Computed values

[GGA-PBE] Hf2GeSiO8 (I-4), Sb substituting for Si, 1 in 5: a-axis length = 4.880 angstrom, unit cell dimension c = 10.64 angstrom, average distance from the impurity site to the 4 nearest atoms = 1.998 angstrom, ΔV_atom/V_atom = 2.367 %
[GGA-PBEsol] rocksalt zirconium nitride, C-on-N substitution (CN), 1 in 16: a-axis length = 4.560 angstrom, average distance from the impurity site to the 6 nearest atoms = 2.269 angstrom, ΔV_atom/V_atom = 0.496 %
[GGA-PBEsol] trigonal InAl2P2As (P3m1): a-axis length = 4.013 angstrom, unit cell dimension c = 9.816 angstrom
[GGA-PBE] sanmartinite (zinc tungstate): a-axis length = 4.729 angstrom, b-axis lattice constant = 5.807 angstrom, unit cell dimension c = 4.962 angstrom, volumetric mass density = 7.635 g/cm^3, mean nearest-neighbour distance = 1.884 angstrom, interaxial angle β in the conventional cell = 90.84 deg; vs expt.: a = 4.698, b = 5.722, c = 4.928 Å (powder XRD, on the paper's own axes), density 7.872 g/cm³ (wolframite, 298 K, X-ray diffraction)
[PBE+D3(BJ)] hexagonal gallium telluride: a-axis length = 4.073 angstrom, unit cell dimension c = 16.66 angstrom, volumetric mass density = 5.477 g/cm^3, mean nearest-neighbour distance = 2.563 angstrom, mean interlayer spacing ⟨d⟩ = 8.328 angstrom; vs expt.: a = 4.06, c = 16.96 Å (GaS type); GaTe (monoclinic, C2/m): density 5.44 g/cm³
[GGA-PBEsol] trigonal Cd2ZnSeTe2 (P3m1), N-on-Se substitution (NSe), 1 in 4: a-axis length = 4.290 angstrom, unit cell dimension c = 10.75 angstrom, average distance from the impurity site to the 4 nearest atoms = 2.171 angstrom, ΔV_atom/V_atom = -5.240 %
[GGA-PBEsol] 3R-silver indium oxide, Zn-on-Ag substitution (ZnAg), 1 in 7: a-axis length = 3.291 angstrom, unit cell dimension c = 18.71 angstrom, average distance from the impurity site to the 2 nearest atoms = 1.846 angstrom, ΔV_atom/V_atom = 0.368 %
[GGA-PBEsol] tetragonal InTe (indium monotelluride) (I4/mcm): a-axis length = 8.334 angstrom, unit cell dimension c = 7.053 angstrom, volumetric mass density = 6.574 g/cm^3, mean nearest-neighbour distance = 3.000 angstrom, minimum interatomic distance = 2.830 angstrom; vs expt.: a = 8.444, c = 7.136 Å, density 6.29 g/cm³ (tetragonal)